Simulation summary

crystal; space group; system; functional; remark; theoretical energy band gap [eV]; measured
ordered Hg0.5Mg0.25Zn0.25Se; I-4, No. 82; -; HSE12s; -; 1.5; -
CrGa3Ti4; I4/mmm, No. 139; (100) facet, 6.4 Å film; r²SCAN; -; 0.0; -
BaSr4Ca8; C2/m; -; LDA; -; 0.0; -
Al3Nb5; I4/mcm, No. 140; (101) facet, 11.3 Å film; HSE; -; 0.0; -
Ga5P2As2Sb; C2; (100) surface, 13.4 Å film; PBEsol+D3(BJ); -; 1.0; -
ordered Ba0.5Sr0.5TiO3; Imm2, No. 44; -; LDA; -; 1.9; Ba0.5Sr0.5TiO3 (alloy, Pm-3m): optical gap 3.05 eV (film, spin-coated at 5500 rpm on Si, annealed at 850 C, Tauc plot from reflectance)
ordered In0.25Al0.625Ga0.125Te0.5S0.5; Cm, No. 8; -; LDA; -; 0.0; -
CsH4PdRb; I-4m2, No. 119; -; HSE; -; 3.7; -
Al3Sc3Si2Zn; P-62m, No. 189; (10-10) facet, 17.4 Å film; HSE; -; 0.0; -
AsGaMg; C2, No. 5; (001) facet, 22.5 Å film; r²SCAN; doubtful: the cells may differ in a second way, such as a distortion that only some of them made, so their differences needn't come from the stated change; 0.5; -
SbScSe3; R3m, No. 160; ultrathin sheet, 1 layer; rev-vdW-DF2; -; 1.2; -
Cl2LuO2Yb; P2/m, No. 10; -; r2SCAN-L; 4f levels left out; 4.7; -
Mg2NSc6; Fm-3m, No. 225; (111) facet, 20.9 Å film; HSE; -; 0.0; -
O3RuY; Pnma, No. 62; (001) facet, 7.7 Å film; r²SCAN; -; 0.0; bulk O3RuY (Pnma): band gap 0.07 eV (temperature dependence of resistivity)
Ba2CuGe2O7; P-421m, No. 113; (100) facet, 8.5 Å film; SOGGA; -; 0.3; -
ordered MgZr0.75Ti0.25O3; P-1, No. 2; -; HSE; -; 4.5; -